r2SCAN+U, harmonic run on orthorhombic FeO3Y (remark: with Born charges and ε∞ in PBEsol+U) finished: highest phonon at Γ with LO-TO splitting = 650 cm⁻¹
DFT (PBEsol) run on CeIn3 (Pm-3m, #221) finished: volume = 24.7 Å³/atom; vs lab value: volume 25.80 Å³/atom (diffraction)
r2SCAN meta-GGA run on CeP2S7Tl2 (P21/c, #14) finished: formation energy = -0.91 eV/atom
DFT (PBEsol) run on Tl4Ta2S11 (P-1) finished: formation energy = -0.57 eV/atom
SCAN run on F4MgSr (P21, #4) finished: theoretical least direct gap = 7.61 eV
MS2 run on ThSi (Pnma) finished: lattice constant a = 7.969 Å, lattice constant b = 4.056 Å, lattice constant c = 5.843 Å; vs lab value: a = 7.88, b = 4.15, c = 5.89 Å (diffraction, on the paper's own axes)
HISS run on TlCuSe2 (I-42d), on the r2SCAN structure finished: theoretical band gap = 0.00 eV
HSE06+D3 run on AgIn3K2Se6 (C2/c, #15) finished: volume = 28.8 Å³/atom; vs lab value: volume 29.69 Å³/atom (293 K, diffraction)
B3LYP run on H2O2Sr (Pnma, #62) finished: theoretical band gap = 5.99 eV
r2SCAN meta-GGA run on monoclinic B2S3 (P21/c, #14) finished: formation energy = -0.50 eV/atom; vs lab value: formation enthalpy -252.3 kJ/mol (monoclinic, 298 K)
BEEF-vdW run on Si2Y (P6/mmm, #191) finished: volume = 19.0 Å³/atom; vs lab value: volume 17.71 Å³/atom (diffraction)
HSE06 hybrid DFT run on C14 Cr2Ti (P63/mmc, #194) finished: lattice constant a = 5.498 Å, lattice constant c = 7.582 Å; vs lab value: a = 4.942, c = 7.992 Å (powder XRD)